r2SCAN+rVV10 gives CsAu2Te (R-3m) an average volume per atom of 36.0 A^3/atom.
r²SCAN predicts that SiNBr (Iba2) has an average volume per atom of 19.5 A^3/atom.
r²SCAN gives Sr4HfRu3O12 (P2_1/c) an average volume per atom of 12.5 A^3/atom.
r²SCAN gives TaVRe2 (Fm-3m) an average volume per atom of 15.1 A^3/atom.
r2SCAN+U+rVV10 gives LiTi2Cl6 (R3) an average volume per atom of 21.5 A^3/atom.
rev-vdW-DF2 predicts that aluminium oxybromide (Pmmn) has an average volume per atom of 16.7 A^3/atom.
r2SCAN+rVV10 gives RuReCl6 (R3) an average volume per atom of 22.0 A^3/atom.
Measurements on Ba3SrTa2O9 (P63/mmc) find a volume of 16.34 Å³/atom (diffraction). r²SCAN gives Ba3SrTa2O9 (P321) an average volume per atom of 15.5 A^3/atom.
r2SCAN+rVV10 gives Sr3CaSiI4 (C2/m) an average volume per atom of 39.8 A^3/atom.
r2SCAN+rVV10 gives Cu2CdCl4 (I-4) an average volume per atom of 22.4 A^3/atom.
r²SCAN gives KCa2CuO2Cl3 (P4/nmm) an average volume per atom of 20.2 A^3/atom.
r²SCAN predicts that RhIrIn2 (P4/mmm) has an average volume per atom of 16.6 A^3/atom.
In the lab, NaSbS2 (P-1) shows a volume of 23.95 Å³/atom (diffraction). r²SCAN predicts that monoclinic sodium antimony disulfide (C2/c) has an average volume per atom of 24.4 A^3/atom.
r²SCAN gives pseudobrookite cobalt dititanate an average volume per atom of 11.3 A^3/atom.
r²SCAN gives CrBe2C2 (P63/mmc) (no spin) an average volume per atom of 7.3 A^3/atom.
r2SCAN+rVV10 predicts that CoPtS2Br2 (R-3m) has an average volume per atom of 21.7 A^3/atom.
Experimentally, NaMgF3 (Pnma) has a volume of 11.15 Å³/atom (25 K, diffraction). r2SCAN+rVV10 predicts that NaMgF3 (Cmcm) has an average volume per atom of 10.7 A^3/atom.
r2SCAN+rVV10 gives lead dihydroxide (Cmc2_1) an average volume per atom of 11.7 A^3/atom.
r²SCAN predicts that CuAu7 (R3) has an average volume per atom of 17.2 A^3/atom.
r2SCAN+rVV10 predicts that K3Mg2PCl4 (R-3m) has an average volume per atom of 27.3 A^3/atom.
r²SCAN gives LiY3Pt3Pb3 (P3m1) (no spin) an average volume per atom of 23.0 A^3/atom.
r²SCAN predicts that KCuMn2F6 (R32) has an average volume per atom of 13.5 A^3/atom.
r²SCAN predicts that RhMoF6 (Fm-3m) has an average volume per atom of 17.9 A^3/atom.
r2SCAN+D4 predicts that IrAsTe (Pmn2_1) has an average volume per atom of 20.5 A^3/atom.